Calculated properties

1. HfPtRuSi<sub>2</sub> (I-4m2): DFT-PBEsol (remark: without LO-TO splitting) highest phonon wavenumber at q = 0 (without LO–TO splitting) 574 cm^-1
2. C15 TaV<sub>2</sub>: DFT-PBEsol Voigt-Reuss-Hill Poisson ratio ν<sub>VRH</sub> 0.410, aggregate compressional wave velocity V<sub>P</sub> 4.983 km/s, transverse sound velocity v<sub>t</sub> of the polycrystalline aggregate 1.944 km/s, Θ<sub>D</sub> (elastic) 268.5 K; vs experiment: Poisson's ratio 0.375 (300 K, resonant ultrasound spectroscopy), Debye temperature 295 K (polycrystal, from elastic constants, resonant ultrasound spectroscopy)
3. ordered Sc<sub>0.5</sub>Al<sub>0.5</sub>N (R-3m): DFT (LDA) mean atomic volume 9 Å³ per atom
4. Ta3MoC2 (P3m1): PET-MAD-S 1.6 (machine-learned potential) compression modulus 244 GPa